Calculated properties

compound; symmetry; case; functional; cell volume per atom [Å³/atom]; lab value
URhAl intermetallic; P-62m, no. 189; +2.25% uniaxial strain along [0001]; GGA-PBEsol; 18; unstrained URhAl (P-62m): volume 18.79 Å³/atom (diffraction)
NbCoNiAl intermetallic; P4_2/mmc, no. 131; -; GGA-PBEsol; 13; -
Au4Sn2BiSb (gold tin bismuth antimonide); Cccm, no. 66; -; PET-MAD-S 1.6 (machine-learned potential); 24; -
Fe3Co5Pd2 intermetallic; P3m1, no. 156; -; r²SCAN; 12; -
IrPtNi2Al4; R-3m; -; GGA-PBEsol; 13; -
C12H16CdN2S8; C2/m, no. 12; +0.8% biaxial strain in the (010) plane; rVV10; 14; -
YSc2InN; P4/mmm; -; r²SCAN+rVV10; 19; -
La4FeCuCo2Ge8; Cm, no. 8; at 7.5 GPa; HSE; 18; -
Sr2PtNiO6 (strontium platinum nickel oxide); R-3, no. 148; -1.5% biaxial strain in the (11-20) plane; r²SCAN; 12; -
HgMg5Se4Te2; P3m1, no. 156; -; WC; 29; -
RuFeP2; P21/m; -; PET-OMat-S (machine-learned potential); 12; -
BAl4N2P3; I-4m2, no. 119; -; r²SCAN; 14; -